{"formula": "phenacite-type LiZnAsO4", "xc": "a hybrid's calculation of manganese's light (HSE06 ΔSCF on r²SCAN+U's structure, scaled to measurement)", "luminescence energy of divalent manganese [eV]": 2.34}
{"formula": "Sr2MnSbO6", "sg": "I4/m", "xc": "r²SCAN+U", "calculated density [g/cm^3]": 5.95, "signed distance to the hull of all other phases (positive above) [meV per atom]": -23}
{"formula": "H–Si(NH)–O–Si(O)–H dimers at +2% strain", "xc": "Quantum ESPRESSO (PBE, equivalent core)", "N 1s CLS [eV]": -1.38, "Si 2p XPS shift of the right-hand atom [eV]": 1.71}
{"formula": "LiBiO2", "sg": "P4/nmm", "xc": "DFT-HSE06", "computed E_g (direct) [eV]": 1.67}
{"formula": "Cs2PdPt2S4", "sg": "Fddd", "xc": "r²SCAN+rVV10", "E_form [eV atom⁻¹]": -0.89}
{"formula": "(100) LaRh2P2 surface", "sg": "P4/nmm", "xc": "PET-MAD, on a structure that it relaxed and DFT didn't", "E_ads(C) (MLIP relaxation and energy) [eV]": 2.56, "MLIP adsorption energy of CH3 (MLIP-relaxed structure) [eV]": 0.23, "adsorption energy difference E_ads(C) − E_ads(CH3) from MLIP relaxations [eV]": 2.33}
{"formula": "HfO2: polar orthorhombic HfO2 with 1 N, 1 Y and 1 H added, and 1 Hf and 1 O removed, in charge state −1, structure 5f472d", "xc": "DFT-r2SCAN", "E − E_start [eV]": -1.15}
{"formula": "strontium bromide", "sg": "Pbca", "experimental value": "SrBr2 (P4/n): volume 32.22 Å³/atom (diffraction)", "xc": "r²SCAN+rVV10", "V/N [Å3/atom]": 33.0}
{"formula": "Mg3NiSi2", "sg": "Pmn21", "xc": "DFT-r2SCAN", "E_form [eV atom⁻¹]": -0.18}
{"formula": "Ba3Al2Si2", "sg": "Immm", "xc": "DFT-PBE", "calculated density [g/cm^3]": 3.93, "atomization energy per atom [eV atom⁻¹]": 3.47, "density of states at the Fermi level [per eV per atom]": 0.49}
{"formula": "LuRuGa", "sg": "Pnma", "xc": "a learned potential, which relaxed it where DFT didn't", "volume of the structure optimised with an ML potential alone [Å3/atom]": 17.94, "ΔE_f (MLIP-only relaxation) [eV atom⁻¹]": -0.571, "ΔE_hull from MLFF-only structural relaxation [meV per atom]": 10}
{"formula": "4Hc-tantalum diselenide", "sg": "P63mc", "experimental value": "TaSe2 (2H, P63/mmc): density 8.66 g/cm³", "xc": "optB86b-vdW", "calculated density [g/cm^3]": 8.56, "signed distance to the hull of all other phases (positive above) [meV per atom]": -56, "density of states at the Fermi level [per eV per atom]": 0.87}
{"formula": "Sr2PdO3", "sg": "Immm", "xc": "r²SCAN+rVV10", "computed E_g (direct) [eV]": 0.94}
{"formula": "Th2Ni2In", "sg": "P4/mbm", "case": "(201) surface, no spin", "xc": "r²SCAN+rVV10", "surface energy σ [J/m^2]": 1.46}
{"formula": "Rb2MgCl4", "sg": "I4/mmm", "xc": "DD-RSH-CAM with spin-orbit coupling", "computed DD-RSH-CAM E_g(min. direct) − E_g(fundamental) [eV]": 0.18}
{"formula": "Na3Li(CO3)2", "sg": "C2/m", "xc": "DFT-r2SCAN", "E_form [eV atom⁻¹]": -1.91}
{"formula": "GeSi alloy (Si content: 35%, Ga concentration: 10^19.4/cm³, growth: 850 °C in 10^−1.5 bar hydrogen, post-growth anneal: 650 °C)", "xc": "HSE (25% exact exchange in Si, 33% in Ge) defect energies with mass action", "remark": "in holes, at the solubility limit", "log10 doping limit (cm⁻³)": 20.40}
{"formula": "Bi2MnO6", "sg": "P42/mnm", "xc": "r²SCAN+U", "computed band gap [eV]": 0.00}
{"formula": "(100) half-Heusler titanium cobalt antimonide surface", "case": "non-spin-polarized", "xc": "r²SCAN+rVV10", "surface energy σ [J/m^2]": 2.39}
{"formula": "delafossite-type copper tantalum nitride", "experimental value": "band gap 1.5 eV (delafossite, powder, diffuse reflectance)", "xc": "DFT-HSE06", "computed band gap [eV]": 1.53}
{"formula": "Tb3NS3", "sg": "Pnma", "xc": "DFT-r2SCAN", "remark": "4f moments left out", "net spin moment [Bohr magnetons per atom]": 0.00}
{"formula": "CoBrCl", "sg": "P2221", "xc": "r²SCAN+rVV10", "computed band gap [eV]": 1.84}
{"formula": "Si: the Si(001) surface with 2 Sn and 1 H added, structure 69e62f", "xc": "DFT-r2SCAN", "E − E_start [eV]": -0.28}
{"formula": "Fe5S12", "sg": "C2/m", "xc": "DFT-HSE06", "computed E_g (direct) [eV]": 0.63}
{"formula": "Ba2Rh3In", "sg": "P63/mmc", "xc": "DFT-r2SCAN", "V/N [Å3/atom]": 22.1}
{"formula": "BePtF6", "sg": "R-3", "xc": "DD-r²SCANH with spin-orbit coupling", "computed band gap [eV]": 6.46}
{"formula": "Sr2LaCu4", "sg": "R-3m", "xc": "DFT-r2SCAN", "net spin moment [Bohr magnetons per atom]": 0.00}
{"formula": "KAlTe2", "sg": "C2/c", "xc": "r²SCAN+rVV10", "calculated density [g/cm^3]": 3.80, "signed distance to the hull of all other phases (positive above) [meV per atom]": 10, "atomization energy per atom [eV atom⁻¹]": 3.36}
{"formula": "(12-32) Ra3LaCoO6 surface", "sg": "R-3c", "case": "different surface termination, without spin polarization", "xc": "DFT-r2SCAN", "remark": "may be polar", "surface energy σ [J/m^2]": 0.87}
{"formula": "CoBe7Al4", "sg": "R-3m", "xc": "DFT-r2SCAN", "calculated density [g/cm^3]": 3.11, "signed distance to the hull of all other phases (positive above) [meV per atom]": 37, "atomization energy per atom [eV atom⁻¹]": 3.93, "density of states at the Fermi level [per eV per atom]": 0.21}
{"formula": "LiBiMgCl6", "sg": "R3", "case": "gap: HSE06, wavelength: 589, thickness: 500", "xc": "r²SCAN+rVV10 with independent particles and HSE06's gap, at 589 nm", "real part of the refractive index at 589 nm (provided the direct gap exceeds the photon energy)": 1.98, "Δn at 589 nm (for hν < direct E_g)": 0.089}
{"formula": "boron thiophosphate", "sg": "I-4", "xc": "r²SCAN+rVV10", "bulk modulus B [GPa]": 46}